Computed values

crystal & symmetry & case & functional & result & measured \\
\hline
CsW2O6 & Fd-3m & -1% (001) biaxial strain & SevenNet-0 (machine-learned potential) & energy relative to the unstrained cell 1.937 meV/atom; mean in-plane stress, positive in tension -1.947 GPa & - \\
B2 mercuric telluride & - & - & r2SCAN meta-GGA & volume 27.3 Å³ per atom & HgTe (F-43m): volume = 34.01 Å³/atom (diffraction) \\